InAl5As3P3 (P1, triclinic) by revPBE+D3(BJ) (remark: doubtful: it includes the strain energy of another functional's geometry) -> E_form -0.38 eV per atom
ditantalum pentoxide (Cmmm, orthorhombic) by PBE -> atomic volume 13.8 Å^3/atom [lab value: Ta2O5 (Pmmm): volume 12.73 Å³/atom (diffraction)]
Ge5Si7 (P3m1), neutral Si vacancy (site 4 of 7), 48-atom cell, Si-rich by PBE -> E_f 2.97 eV
CuNi (Pm-3m, cubic) by optB88-vdW -> calculated band gap 0.00 eV
NbTa2Te6 (010) surface (C2/m, monoclinic), slab thickness = 7.2 Å by r2SCAN -> electron work function 5.04 eV
YSc2N3 (P-3m1), neutral Y vacancy, 36-atom cell by PBEsol -> average outward movement of the atoms coordinating the defect site 0.171 Å, maximum change in position of a host atom 0.174 Å
GaVSb (0001) surface (P3112, trigonal), slab thickness = 9.3 Å by PBEsol -> magnetic moment per atom 0.26 μB/atom
Ge2C3 (R3m, rhombohedral), 2D sheet, 2 ML by LDA -> calculated band gap 0.00 eV
ordered Sn0.375Ge0.625 (Pmc21, orthorhombic), As_Ge (site 4 of 5), with 5% arsenic by r2SCAN -> D(E) averaged from about 0.4 eV below to about 0.4 eV above EF 0.106 states/eV per atom
ordered CdBr1.5Cl0.5, 2D sheet by r2SCAN -> ionisation energy 7.66 eV
hcp Al (P63/mmc), (0001) surface, 4.7 Å film by MS2 -> electron work function 4.15 eV [lab value: Al (fcc, Fm-3m): work function 4.2 eV (photoelectric)]
In3AlMg2S8 (R-3m, rhombohedral) by LDA -> me* 0.38 mₑ
IrNi2Cu (Pmmm) by PBE -> atomic volume 12.2 Å^3/atom
ScBSe3 (100) surface (I-4m2, tetragonal), slab thickness = 5.4 Å by PBEsol -> average distance from each atom to its closest neighbor 2.226 Å, slab thickness d between the centres of the outermost atoms 3.954 Å, minimum interatomic distance 1.674 Å
Sn3GeSe4, sheet by PBEsol -> ΔE_mix vs. isostructural 2D GeSe and 2D SnSe 8.165 meV/atom
CuPt-ordered InP0.5As0.5 by PBE -> calculated min. direct gap 0.241 eV